Computed values

Task: estimate the DFT-PBEsol result for ScAgF₄ (P2₁/c).
Answer: bulk modulus 31 GPa

Q: What does DFT-PBEsol give for SrMnPdAs2 (I-4m2)?
A: The bulk modulus is 66 GPa.

Q: What does MACE-MPA-0 (machine-learned potential) give for Mg₂Cd₅S₅Se₂ (Cm)?
A: The bulk modulus is 48 GPa.

Q: What does Stillinger-Weber (force field) give for Cd3Zn2Se3S2 (Cm)?
A: The bulk modulus is 65 GPa.

Q: What does DFT-PBEsol give for NaAg₃ZrSe₃S (R3m)?
A: The bulk modulus is 36 GPa.

Q: What does DFT-PBEsol give for PtCoCu₂ (I4̄m2)?
A: The bulk modulus is 209 GPa.

Task: estimate the DFT-PBEsol result for GaSe (Fm-3m).
Answer: bulk modulus 67 GPa
In the lab, GaSe (P-6m2) shows a bulk modulus of 34 GPa (give or take 2, by compression).

Task: estimate the PET-OMat-S (machine-learned potential) result for Sn₆SSe₅ (C2/m).
Answer: bulk modulus 48 GPa

Task: estimate the DFT-PBEsol result for PtAu₅Cu₆ (Immm).
Answer: bulk modulus 182 GPa

Task: estimate the DFT-PBEsol result for CoNiCuAl₂ (P3m1).
Answer: bulk modulus 149 GPa

Q: What does PET-MAD-S 1.6 (machine-learned potential) give for Zr₂TiPd₄Sb₄ (I4̄2m)?
A: The bulk modulus is 103 GPa.

Q: What does DFT-PBEsol give for Nb₄W₃ (Cm)?
A: The bulk modulus is 236 GPa.